{"compound": "rhombohedral CsH3Mg", "space_group": "R-3m, #166", "method": "r²SCAN", "ΔE_f [eV atom⁻¹]": -0.34}
{"compound": "Ti6ZnGe", "space_group": "P-6m2", "method": "r²SCAN", "average volume per atom [Å^3/atom]": 16.0}
{"compound": "tetragonal Cu2FeS4Sn", "space_group": "I-42m, #121", "method": "r²SCAN+rVV10", "maximum magnetic moment on an individual atom [μB]": 3.21, "μ_0M_s [T]": 0.00, "min(E_non-FM) − E_FM [meV per magnetic atom]": -19}
{"compound": "monoclinic Fe2O7Rb8", "space_group": "P21/c, #14", "method": "r²SCAN", "ΔE_f [eV atom⁻¹]": -1.50}
{"compound": "Ba2SbBSe5", "space_group": "P21/m", "method": "r²SCAN+rVV10", "theoretical density [g/cc]": 4.88, "decomposition energy (negative if stable) [meV/atom]": 48, "crystal binding energy relative to isolated atoms [eV atom⁻¹]": 4.21}
{"compound": "tetragonal GdRu5Si3", "space_group": "P4/nmm, #129", "method": "r²SCAN", "theoretical density [g/cc]": 9.05, "decomposition energy (negative if stable) [meV/atom]": 104, "crystal binding energy relative to isolated atoms [eV atom⁻¹]": 6.07, "density of states at the Fermi level [per eV per atom]": 0.42}
{"compound": "c-BN", "experiment": "BN (hexagonal (layered), P63/mmc): smallest direct gap = 6.42 eV (film, 300 K, photocurrent excitation spectroscopy)", "method": "HSE06", "calculated minimum direct band gap [eV]": 10.55}
{"compound": "Na3Fe2S4", "space_group": "I222", "method": "r²SCAN", "ΔE_f [eV atom⁻¹]": -0.99}
{"compound": "cubic BiIrLu", "space_group": "F-43m, #216", "method": "PBE", "theoretical density [g/cc]": 13.11, "decomposition energy (negative if stable) [meV/atom]": 47, "crystal binding energy relative to isolated atoms [eV atom⁻¹]": 5.26, "density of states at the Fermi level [per eV per atom]": 0.81}
{"compound": "monoclinic Bi3I2Ir", "space_group": "C2/m, #12", "method": "r²SCAN+rVV10", "density of states at the Fermi level [per eV per atom]": 0.37}
{"compound": "GdCoIr2B2", "space_group": "P6222", "method": "r²SCAN", "remark": "the magnetic order is undecided", "maximum magnetic moment on an individual atom [μB]": 7.10, "μ_0M_s [T]": 0.95, "abs(P(E_F)) [%]": 12, "min(E_non-FM) − E_FM [meV per magnetic atom]": -15}
{"compound": "Cd2(CN2)Cl2", "space_group": "C2/m", "method": "r²SCAN", "ΔE_f [eV atom⁻¹]": -0.57}
{"compound": "KNaPd2S4", "space_group": "C2/m", "method": "r²SCAN+rVV10", "ΔE_f [eV atom⁻¹]": -0.76}
{"compound": "rhombohedral MgMn4S8", "space_group": "R-3m, #166", "method": "PBEsol+DMFT at 600 K with a fixed double counting, paramagnetic", "calculated paramagnetic-phase band gap from dynamical mean-field theory [eV]": 0.0, "largest instantaneous local magnetic moment along one axis from DMFT [μB]": 4.38, "largest screened local moment along one axis from paramagnetic DMFT [μB]": 4.3}
{"compound": "monoclinic Hg5Na6O8", "space_group": "C2/m, #12", "method": "HSE06", "calculated energy band gap [eV]": 2.64}
{"compound": "orthorhombic B2CrTi", "space_group": "Pmc21, #26", "method": "r²SCAN", "magnetic moment [μ_B/atom]": 0.00}